DFT results

| Formula | Symmetry | Case | Method | Result | measured |
|---|---|---|---|---|---|
| cubic perovskite SrNbO3 | Pm-3m | thickness: 50 | FDTD | light transmittance τ_v 72.3 %; direct solar energy transmission 49 %; selectivity ratio T_lum/T_sol 1.48 | - |
| B4 ZnO | - | - | r2SCAN | energy to dissolve one formula unit of the magnesium compound in the host 196 meV per formula unit; energy to dissolve one formula unit of the host in the rock-salt magnesium compound 180 meV per formula unit; energy of the random half-and-half alloy on the host's lattice, above the two compounds 106 meV per formula unit | - |
| Mg3ZnO4 | Pm-3m, No. 221 | density: 18, kelvin: 300, masses: electron 0.3 hole 6.54 | py-sc-fermi | log10 valence-band hole density (cm⁻³, T = 300 K) 16.6 | - |
| AlN | F-43m, No. 216 | - | r2SCAN | average volume per atom 10 Å^3/atom | AlN (P63mc): volume = 10.43 Å³/atom (diffraction) |